DFT results

In the lab, undoped RuAl2 (Fddd) shows a band gap of 0.3 eV (polycrystal, 95% dense, Arrhenius fit of resistivity above 500 K). With HSE, we obtain for a sodium substitutional on aluminum in TiSi2-type RuAl<sub>2</sub> (6.25% Na) a calculated largest eigenvalue gap in the neighborhood of the Fermi level of 0.314 eV and a calculated energy of the lowest unoccupied state relative to the highest occupied state of 0.000 eV.